DFT results

| crystal | symmetry | system | functional | result | observed |
|---|---|---|---|---|---|
| CsBaF3 | R3c | - | DFT-HSE06 | theoretical band gap 7.6 eV | - |
| ordered Ge0.5Si0.5 | P6_3mc | - | DFT-HSE06 | cell volume per atom 21 A^3/atom | - |
| NbO | Pm-3m | - | DFT-r2SCAN | mass density 7.23 g/cc; energy above the convex hull of competing phases -51 meV/atom; cohesive energy 6.85 eV per atom; DOS at the Fermi level 0.35 per eV per atom | density 7.3 g/cm³ (X-ray), cohesive energy 7.3 eV per atom (heat of atomization of crystalline solid) |
| α-SnS | Pnma | - | DFT-HSE06 | theoretical band gap 1.3 eV | band gap 1.01 eV (powder, diffuse reflectance spectroscopy) |
| ZrSiS | I4/mmm | - | DFT-r2SCAN | cell volume per atom 17 A^3/atom | ZrSiS (P4/nmm): volume 16.86 Å³/atom (diffraction) |
| Cd2BaGe2 | I4/mmm | - | DFT-r2SCAN | room-temperature resistivity 53 micro-ohm cm | - |
| Pr2O2Se | Amm2 | - | DFT-r2SCAN | static dielectric constant κ 16 | - |
| B2As4O9 | P6_3 | - | r2SCAN+rVV10 | E_form -1.6 eV per atom | - |
| BaPd2Bi2 | P4/nmm | - | r2SCAN+rVV10 | E_form -0.7 eV per atom | - |
| Li4CsBrCl4 | Amm2 | - | DFT-r2SCAN | dh 3.3 pC/N; minimum principal strain per unit electric field along the polar axis -10.2 pC/N; maximum shear-mode piezoelectric charge coefficient 26.3 pC/N; k²_max (thickness-shear mode) 10.4 % | - |
| Sn2AgLiTe3 | R3m | - | DFT-r2SCAN | E_form -0.4 eV per atom | - |
| CdZr3 | Pm-3m | - | DFT-r2SCAN | mass density 7.27 g/cc; energy above the convex hull of competing phases 18 meV/atom; DOS at the Fermi level 0.76 per eV per atom | - |
| IrCoBaGe2 | I-4m2 | - | DFT-PBEsol | cell volume per atom 20 A^3/atom | - |
| PdIrLu2 | Fm-3m | - | DFT-r2SCAN | line resistivity at 8 nm linewidth and 300 K (square cross-section, r2SCAN) 13.6 micro-ohm cm | - |
| PbCdKCs | P2_1/m | - | r2SCAN+rVV10 | net magnetization 0.0 μB/atom | - |
| Na3(SeO3)F | R3m | - | DFT-HSE06 | theoretical direct gap Eg^dir 6.14 eV | - |
| LuCl3 | Fm-3m | - | r2SCAN+rVV10 | E_form -2.0 eV per atom | LuCl3 (C2/m): formation enthalpy -985.7 kJ/mol (298 K) |
| SnPb3Se3Br2 | P3m1 | - | r2SCAN+rVV10, averaged at 300 K | ⟨mh*⟩ 0.33 m_0 | - |
| BiSCl | Pmmn | - | r2SCAN+rVV10 | E_form -0.8 eV per atom | BiSCl (Pnma): formation enthalpy -207.5 kJ/mol (powder, 298 K, decomposition pressure measurements) |
| ScUC2 | R-3m | wavelength: 633, thickness: 10 | DFT-PBEsol | minimum ħω_p over polarizations 2.11 eV; plasma frequency anisotropy ωp,mid/ωp,max along the principal axes 0.54; reflectivity R(λ = 633 nm) 44 %; Q_LSP (−ε′/ε″) at 633 nm 0.00; CIE L* 73; CIELAB red–green component -2 | - |
| CdHg2Sr | Fm-3m | - | DFT-PBEsol | net magnetization 0.0 μB/atom | - |
| SnCdK2S4 | C2 | - | DFT-r2SCAN | cell volume per atom 29 A^3/atom | - |
| La6Ge2I5Br2 | C2/m | - | r2SCAN+rVV10 | maximum plasma frequency 2.79 eV; ratio of the highest to the intermediate plasma energy ħω_p 3.3 | - |
| delafossite AgLuO2 | R-3m | - | DFT-r2SCAN | average LO phonon energy 58 meV | - |
| Ta2KCsS6 | P1 | - | DFT-r2SCAN | theoretical band gap 1.4 eV | - |
| Cs4Br3F2 | P-1 | - | rev-vdW-DF2 | E_form -2.0 eV per atom | - |
| CdNiF6 | P312 | temperature: 300 | Boltzmann equation in PET-OMat (on a structure that the potential relaxed and DFT didn't) | directionally averaged lattice contribution to the thermal conductivity at 300 K (MLFF + BTE) 2.60 W/mK; κL along the highest-κL direction (BTE, MLIP, 300 K) 3.50 W/mK; MLIP-BTE phonon thermal conductivity at 300 K, minimised over all directions 2.10 W/mK; ratio of κL along the most conductive direction to that along the least conductive at 300 K (Boltzmann transport, ML interatomic potential) 1.61; mean lattice contribution to the thermal conductivity at 300 K with all elements monoisotopic (Boltzmann equation, machine-learnt potential) 2.60 W/mK; average phonon broadening relative to mode frequency at 300 K from the BTE with a machine-learning force field 5.6 % | - |
| Na7H2P3O12 | Pmn2_1 | - | DFT-r2SCAN | theoretical direct gap Eg^dir 4.43 eV | - |
| CaSbBr | P4/nmm | - | r2SCAN+rVV10 | E_form -1.5 eV per atom | - |
| PbTlCl3 | Cmcm | - | r2SCAN+rVV10 | mass density 5.74 g/cc; energy above the convex hull of competing phases 32 meV/atom; cohesive energy 3.22 eV per atom | - |
| ordered W0.5Mo0.5O3 | Pc | - | a learned potential, harmonic, on a structure that the potential relaxed and DFT didn't | lowest Γ-point optical phonon frequency from a machine-learned potential (negative if imaginary) 70 cm⁻¹; ω_max(Γ) (MLIP, no LO-TO splitting) 1056 cm⁻¹; lowest vibrational wavenumber among modes that double the unit cell (machine-learned force field, negative when imaginary) 47 cm⁻¹; wavenumber of the largest imaginary mode from a machine-learned force field (written as negative, 0 if absent) 0 cm⁻¹; highest phonon frequency from a machine-learned interatomic potential 1057 cm⁻¹; first moment of the normalised phonon DOS from a machine-learned potential 414 cm⁻¹ | - |
| SnO2 | I-42d | - | r2SCAN+rVV10 | net magnetization 0.0 μB/atom | - |